Calculated properties

Crystal  Symmetry  Method  Volume [Å³ per atom]  measured
Hg6O3Br  P-1  r²SCAN+D4  23.4  -
EuB6  Pm-3m  r2SCAN meta-GGA  10.2  volume 10.51 Å³/atom (diffraction)
CsZnGaS3  C2221  r2SCAN meta-GGA  28.2  -
MgZnFe4O8  R3m  r2SCAN meta-GGA  10.5  -
O3-NaRuO2  -  r²SCAN+rVV10  10.6  volume 10.84 Å³/atom (diffraction)
Y5Co2Te2  Cmcm  r2SCAN meta-GGA  25.2  -
LiOCN  R3m  r2SCAN meta-GGA  10.8  -
Ba4Fe3NbO12  R-3m  r²SCAN+U  13.6  -
K2LiLaP2  P-4m2  r2SCAN meta-GGA  29.4  -
NaCuFe2S4  Pc  r2SCAN meta-GGA  20.1  -
SbPO4  P21/m  DFT (PBE)  14.9  -
Nb2Tl13In2S3  P-6m2  r2SCAN meta-GGA  26.4  -